Simulation summary

1. Mn2VSbTe5 (P3m1): PET-OMat-S (machine-learned potential) (remark: doubtful: it includes the strain energy of another functional's geometry) formation energy -0.10 eV per atom
2. Mo2SSe2Te (No. 11), freestanding sheet, 1L: DFT-LDA (remark: doubtful: it includes the strain energy of another functional's geometry) formation energy -0.64 eV per atom
3. HfSiO4 (Pmn21): DFT (PBEsol) formation energy -2.99 eV per atom [experiment: HfSiO4 (I41/amd): formation enthalpy = -2050 kJ/mol (powder, 298 K, drop solution calorimetry)]
4. WMoS2Se2 (No. 8), freestanding sheet, 1L: PET-OMat-S+D3(BJ) (machine-learned potential) formation energy -0.71 eV per atom
5. Ta-W-Mo compound Ta3WMo2 (No. 38): PET-OMAD-S (machine-learned potential) formation energy -0.08 eV per atom
6. SnPt3S2Se6 (No. 156): PBE+D3(BJ) (remark: doubtful: it relaxed to a cell whose proportions differ from the given one's by over 8%) formation energy -0.40 eV per atom
7. NaBiS2 (R-3m): PET-OMat-S (machine-learned potential) formation energy -0.75 eV per atom
8. pyrochlore Lu2Zr2O7 (No. 227): SevenNet-l3i5 (machine-learned potential) formation energy -3.40 eV per atom